{"formula": "PdSi", "sg": "Pm3̄m", "xc": "DFT-PBEsol", "remark": "without LO-TO splitting", "highest zone-center phonon [cm⁻¹]": 162}
{"formula": "Zn₂SiO₄ phase III", "case": "biaxially strained by -1% in the (010) plane", "xc": "DD-PBE0", "calculated smallest direct gap [eV]": 6.295, "measured": "unstrained Zn2SiO4 (willemite, R-3): band gap = 5.4 eV"}
{"formula": "alpha-GeTe", "sg": "R3m", "case": "-0.5% biaxial strain in the (0001) plane", "xc": "DD-r2SCANH", "calculated band gap [eV]": 0.65, "measured": "unstrained GeTe (R3m): optical gap = 0.5 eV"}
{"formula": "CaPd₂Sb", "sg": "R3̄m", "case": "keeping the SrPd₂Sb lattice", "xc": "LDA+SOC", "calculated band gap [eV]": 0.00}
{"formula": "La₂CuGaSb", "sg": "P4/mmm", "xc": "DFT-PBEsol", "bulk modulus [GPa]": 59}
{"formula": "WMo₂O₈", "sg": "P3̄m1", "case": "biaxially strained by +3% in the (0001) plane", "xc": "BEEF-vdW", "calculated band gap [eV]": 0.00}
{"formula": "K₂ZrRuO₆", "sg": "Fm3̄m", "xc": "TM", "remark": "doubtful: a missing or small moment may come from starting with too little spin, or none", "formation energy [eV per atom]": -2.01}
{"formula": "Mo₃ZrSe₈", "sg": "P3̄m1", "case": "keeping the Hf₃ZrSe₈ lattice", "xc": "DFT (LDA)", "density of states within about 0.4 eV of the Fermi level [states/eV per atom]": 0.848, "largest spin moment on one atom [μB]": 0.000}
{"formula": "MnFe₂Al₃", "sg": "Cmmm", "xc": "DFT-r2SCAN", "density of states within about 0.4 eV of the Fermi level [states/eV per atom]": 0.422, "highest zone-centre vibration of the computed cell [cm⁻¹]": 376.7, "largest spin moment on one atom [μB]": 3.158}
{"formula": "MgIr₂ZnGa₂", "sg": "P3̄m1", "xc": "DFT-r2SCAN", "density of states within about 0.2 eV of the Fermi level [states/eV per atom]": 0.343, "Drude plasma energy (mean over directions) [eV]": 5.873, "Drude plasma energy (in the basal plane) [eV]": 6.464, "Drude plasma energy (along c) [eV]": 4.463, "resistivity times mean free path, ρλ (mean over directions) [10⁻¹⁶ Ω m²]": 11.18, "resistivity times mean free path, ρλ (in the basal plane) [10⁻¹⁶ Ω m²]": 9.436}
{"formula": "cubic ReO₃", "sg": "Pm3̄m", "xc": "r2SCAN+D3(BJ)-ATM", "volume [Å³ per atom]": 13.1, "measured": "volume = 13.02 Å³/atom (diffraction)"}
{"formula": "Al₆SbAsTe₄", "sg": "C2/m", "xc": "DFT-PBEsol", "density [g/cm³]": 5.254, "mean distance to the nearest neighbour [Å]": 2.737, "lattice constant a [Å]": 6.927, "lattice constant b [Å]": 12.11, "lattice constant c [Å]": 6.935, "β of the conventional cell [°]": 109.2}